SevenNet-0 (machine-learned potential) run on AgAsO₂ [P2₁/m] finished: frequency of the highest optical mode at Γ in the computed cell = 736.5 cm-1
r²SCAN+D3(BJ) run on Ba2CaSrNb2O9 [P-3m1] finished: frequency of the highest optical mode at Γ in the computed cell = 843.2 cm-1
r²SCAN+D3(BJ) run on YLuGe₂O₇ [C2] (remark: doubtful: the cells may differ in a second way, such as a distortion that only some of them made, so their differences needn't come from the stated change) finished: frequency of the highest optical mode at Γ in the computed cell = 947.0 cm-1
r²SCAN run on Cr₁₀MnCu [C2/m] (remark: doubtful: the cells may be in different spin or electronic states, so their differences needn't come from the stated change) finished: frequency of the highest optical mode at Γ in the computed cell = 293.8 cm-1
HSE06 run on Li₂ZnBr₄ (lithium zinc bromide) [I4̄] finished: frequency of the highest optical mode at Γ in the computed cell = 320.4 cm-1
PET-OMAD-S (machine-learned potential) run on SrVNO₂ [P4mm], on the lattice of SrNbNO2 finished: frequency of the highest optical mode at Γ in the computed cell = 1004 cm-1
r²SCAN run on wurtzite mercury telluride finished: frequency of the highest optical mode at Γ in the computed cell = 139.5 cm-1
MACE-MPA-0 (machine-learned potential) run on Hg2ZnSe3 [Imm2] finished: frequency of the highest optical mode at Γ in the computed cell = 189.5 cm-1
PBEsol run on CuCrO₂ (cuprous chromite) [Cmcm], +3% uniaxial strain along [100], other dimensions held finished: frequency of the highest optical mode at Γ in the computed cell = 698.3 cm-1, max. atomic spin moment ms = 2.424 Bohr magnetons, strain energy Es = 7.272 meV/atom, uniaxial normal stress (compression negative) = 7.267 GPa [observed: CuCrO2 (R-3m): ordered moment = 2.8 μB (for Cr, give or take 0.2, the largest moment of an elliptical helix, at 5 K, by neutron diffraction, on a single crystal)]
optB86b-vdW run on Y₄AsN₃ [Pm3̄m] finished: frequency of the highest optical mode at Γ in the computed cell = 346.9 cm-1
PET-OMat-S (machine-learned potential) run on MnCu₂SiS₄ [Pmn2₁] finished: frequency of the highest optical mode at Γ in the computed cell = 495.3 cm-1
LDA run on NiPtF6 [R-3] finished: frequency of the highest optical mode at Γ in the computed cell = 586.6 cm-1, max. atomic spin moment ms = 1.546 Bohr magnetons
PBEsol run on InGa₂Al₂P₃Sb₂ [Cm] finished: frequency of the highest optical mode at Γ in the computed cell = 404.1 cm-1, E_mix (ref. Ga₃Al₂P₃Sb₂ and In₃Al₂P₃Sb₂, both Imm2) = 9.961 meV/atom
HSE06 run on SrCa₃O₈ [P2] finished: frequency of the highest optical mode at Γ in the computed cell = 956.5 cm-1, E_mix (ref. SrO₂ and CaO₂, both C2/c) = 11.74 meV/atom
MACE-MPA-0 (machine-learned potential) run on NbCo [P4/mmm] finished: frequency of the highest optical mode at Γ in the computed cell = 233.8 cm-1
r²SCAN+D3(BJ) run on OsHBr₆ [C2/m], at 2 GPa finished: frequency of the highest optical mode at Γ in the computed cell = 998.3 cm-1, max. atomic spin moment ms = 1.593 Bohr magnetons
r²SCAN+D3(BJ)-ATM run on Rb3ScAl2Sb3H3 [R3] finished: frequency of the highest optical mode at Γ in the computed cell = 1634 cm-1, E_mix (ref. RbScSbH and RbAlSbH, both P3m1) = 17.55 meV/atom
PET-OMat-S (machine-learned potential) run on Nb₂CoIr₃ [C2/m] finished: frequency of the highest optical mode at Γ in the computed cell = 333.6 cm-1
MACE-MPA-0 (machine-learned potential) run on Hg₃Cu [Pm3̄m] finished: frequency of the highest optical mode at Γ in the computed cell = 113.6 cm-1
PBEsol run on In₂AlGaTe₄ [Cm] finished: frequency of the highest optical mode at Γ in the computed cell = 328.8 cm-1, E_mix (ref. InAlTe₂ and InGaTe₂, both Cm) = 0.060 meV/atom
MACE-MPA-0 (machine-learned potential) run on Ag₂In₄Ni₂BiSb₃ [C2] (remark: doubtful: the cells may differ in a second way, such as a distortion that only some of them made, so their differences needn't come from the stated change) finished: frequency of the highest optical mode at Γ in the computed cell = 150.6 cm-1
PET-OMat-S (machine-learned potential) run on Ta5Co [P4/mmm] finished: frequency of the highest optical mode at Γ in the computed cell = 186.3 cm-1
MACE-MPA-0 (machine-learned potential) run on Ti₄CuHg₃ [I4/mmm] finished: frequency of the highest optical mode at Γ in the computed cell = 227.0 cm-1, E_mix (ref. TiHg and TiCu, both P4/mmm) = 31.29 meV/atom
SevenNet-0+D3(BJ) (machine-learned potential) run on CsO4I [I41/amd] finished: frequency of the highest optical mode at Γ in the computed cell = 798.6 cm-1